DFT results

Task: estimate the r2SCAN+rVV10 result for CsMoCl3 in P-6m2.
Answer: volume 26.4 Å³ per atom

Task: estimate the r2SCAN result for alpha-UO₃ in P3̄m1, no. 164.
Answer: bulk modulus 187 GPa

Task: estimate the HSE06 result for rhombohedral AuGeP in R3m, no. 160.
Answer: calculated least direct gap 1.85 eV

Task: estimate the PBE result for TlSe-type In₀.₅Ga₀.₅Te.
Answer: volume 31.2 Å³ per atom

Q: What does r2SCAN+rVV10 give for tetragonal Ni₂TlS₂ in I4/mmm, no. 139?
A: The net magnetic moment is 0.00 μB per atom.

Q: What does LDA give for fluorite-type Al₂Au (compare: elements)?
A: The volume in LDA is 17.61 Å³ per atom and the formation energy in LDA is -0.500 eV per atom.
Measurements on Al2Au (Fm-3m) find a volume of 18.00 Å³/atom (diffraction) and a formation enthalpy of -30.2 kcal/mol (298 K).

Q: What does r2SCAN give for hexagonal Ta₃LuN₄ in P6₃/mmc, no. 194?
A: The volume is 11.1 Å³ per atom.

Task: estimate the r2SCAN result for CaLaMn2Si2 in P4mm.
Answer: net magnetic moment 0.00 μB per atom

Task: estimate the rev-vdW-DF2 result for monoclinic TlPO₂F₂ in P2₁/m, no. 11.
Answer: calculated band gap 4.37 eV

Q: What does optB86b-vdW give for monoclinic ordered Sn₀.₅Ge₀.₅S in Pm, no. 6?
A: The formation energy is -0.42 eV per atom.

Task: estimate the HSE06 result for monoclinic Ag₂Lu₂CaS₅ in Cm, no. 8.
Answer: calculated least direct gap 3.27 eV

Q: What does r2SCAN+rVV10 give for orthorhombic GaCd₃Sb₃ in C222₁, no. 20?
A: The net magnetic moment is 0.00 μB per atom.

Task: estimate the r2SCAN+rVV10 result for rhombohedral CdPbS₂ in R3̄m, no. 166.
Answer: shear modulus 29 GPa and Young's modulus 76 GPa

Q: What does r2SCAN give for orthorhombic NbCsTe₃ in C222₁, no. 20?
A: The density is 5.43 g/cm³, the energy above competing phases is 2 meV/atom, the cohesive energy is 3.58 eV/atom and the states at Fermi level is 0.26 per eV per atom.

Task: estimate the r2SCAN+U result for triclinic ThFeI₅Br in P1, no. 1.
Answer: volume 42.5 Å³ per atom

Task: estimate the PBE result for hexagonal GaCoCe in P6̄2m, no. 189.
Answer: volume 17.9 Å³ per atom